In4GaP3As2 in R3m, +3% uniaxial strain along [11-20], other dimensions held by DFT-r2SCAN -> min. optical phonon freq. at Γ (imag. as negative) 35.65 1/cm
ThCr2Si2-type Co$_{2}$Si$_{2}$Sr, biaxial ε$_{∥}$ = -0.5%, (001) plane by DFT-PBEsol -> density of states within about 0.2 eV of the Fermi energy 0.415 states/eV per atom, energy difference ΔE with respect to the unstrained lattice 0.483 meV/atom, average of the two in-plane principal stresses (tension taken as positive) -1.078 GPa
InNa$_{2}$NbO$_{4}$ in I$\bar{4}$2m by DFT (LDA) -> harmonic mean of the directional hole effective masses 1.945 m0
AlInTe$_{2}$ in Cm by PET-OMat-S (machine-learned potential) -> enthalpy of formation -0.38 eV per atom
AuPd$_{2}$Pt in P4/mmm by PBEsol+SOC -> volume 15.2 A^3/atom
Y3Sc5O4 in C2 by DFT-PBEsol -> bulk elastic modulus 104 GPa
Cd$_{4}$SeTe$_{5}$Zn$_{2}$ in Cm by GLLB-SC -> theoretical VBM–CBM gap 1.28 eV
B$_{5}$N$_{4}$P in I$\bar{4}$, uniaxial strain ε = +0.8% along [001] by HSE06+BSE -> 589 nm refractive index with excitonic contributions included 2.402
BrCs$_{2}$H$_{3}$K$_{2}$ in Pmmm by r2SCAN+D4 -> average ε$_{∞}$ 2.624, orientationally averaged refractive index in the long-wavelength limit 1.620
Al$_{2}$AsBP$_{2}$ in I$\bar{4}$m2, biaxial ε$_{∥}$ = -0.8%, (001) plane by DFT-r2SCAN -> strain perpendicular to the (001) plane 0.551 %
FeGaMnNi in F$\bar{4}$3m by TM -> magnetization M 1.00 μB per atom [lab value: saturation moment per atom 0.8625 μB (5 K, SQUID magnetometry)]
Cs$_{2}$Pd$_{2}$RbS$_{4}$Tl in Cm by DFT-r2SCAN -> shortest center-to-vertex distance in the Rb coordination polyhedron 3.488 Å, d$_{max}$ from Rb to its first coordination shell 4.472 Å